First-principles data

Ca2PCl (space group P3m1) by GW (G0W0 from PBEsol) → theoretical smallest direct gap 2.910 eV
ZrSi3C4 (space group P3m1) by DFT-PBEsol → volume 11.7 Å³ per atom
tin dioxide (SnO2) (space group P6_222) by DFT (LDA) → theoretical smallest direct gap 1.817 eV [experimental value: SnO2 (P42/mnm): band gap 3.6 eV (bulk)]
ordered Si0.5Sn0.5 (space group Pm-3m) by DFT-PBE → density 5.739 g/cm³, mean distance to the nearest neighbour 3.022 Å, lattice constant a 3.489 Å, shortest distance from Sn to another atom 3.022 Å
ordered GaTe0.25Se0.75 (space group P3m1) by r2SCAN+rVV10 (remark: without LO-TO splitting) → highest zone-center phonon frequency 306 cm⁻¹
Mg3SSe2 (space group I-4m2) by DFT-PBE (remark: doubtful) → hole mass (harmonic mean over directions) 0.618 m_e
ordered In0.5Ga0.5As (space group P3m1) by DFT-PBEsol → volume 25.4 Å³ per atom
Na2TaNbO6 (space group R3) by GW (G0W0 from PBE) → theoretical band gap 4.10 eV
GaAlO3 (space group R3c), pressurized to 2.5 GPa by DFT-PBEsol → volume 9.0 Å³ per atom
Hf4Ni3As8 (space group P-4m2) by DFT-PBE → volume 17.0 Å³ per atom
Ga4Al2SbPAs4 (space group C2), biaxial ε∥ = +2%, (001) plane by HSE06@PBE → theoretical band gap 1.11 eV
Ta3Mn3Sn2 (space group P-6m2) by revTPSS (remark: doubtful: it includes the strain energy of another functional's geometry) → formation energy 0.07 eV per atom
CoAgAl (space group P3m1) by DFT-PBE → volume 14.5 Å³ per atom
TiVO4 (space group Imm2) by DFT-PBE → net magnetic moment 0.17 μB per atom
Mg5ZnSe6 (space group Cmmm) by DFT-PBEsol (remark: doubtful) → mean electron effective mass 0.20 electron masses
ordered Sn0.25Ge0.25Si0.5O2 (space group Imm2), biaxial ε∥ = -1%, (010) plane by DFT (r2SCAN) → mean electron effective mass 0.34 electron masses
CuV2O6 (space group P-1), +1.5% biaxial strain in the (010) plane, other dimensions held by DFT-PBEsol → net magnetic moment 0.11 μB per atom
HfZr2MoC2N2 (space group Cm), +2.25% biaxial strain in the (001) plane by DFT (r2SCAN) → lattice constant a 12.75 Å, lattice constant b 3.262 Å, lattice constant c 5.521 Å, density 8.314 g/cm³, mean distance to the nearest neighbour 2.237 Å, shortest distance from C to its first shell of neighbours 2.186 Å
SnPtS4 (space group C2/m) by r2SCAN+rVV10 → mean distance from the Sn site to its 6 nearest neighbours 2.556 Å
InAlSb2 (space group P3m1), on the lattice of InGaSb2 by DFT-PBEsol → lowest optical phonon at the zone centre (negative if imaginary) 34.55 cm⁻¹
Pt3CoB4 (space group Pm) by DFT-PBEsol → density of states within about 0.2 eV of the Fermi level 0.243 states/eV per atom
GeSi2 (space group Cm), uniaxial [010] strain of +1.6%, laterally clamped by Tersoff (force field) → energy relative to the unstrained cell 2.500 meV/atom, uniaxial stress, positive in tension 2.178 GPa
cubic tungsten trioxide by SevenNet-0 (machine-learned potential) → volume 14.4 Å³ per atom [experimental value: WO3 (P21/c): volume 13.24 Å³/atom (diffraction)]
GeS (space group P63/mmc) by DFT-PBEsol (remark: doubtful: it includes the strain energy of another functional's geometry) → formation energy -0.20 eV per atom [experimental value: GeS (Pnma): formation enthalpy -69 kJ/mol (298 K)]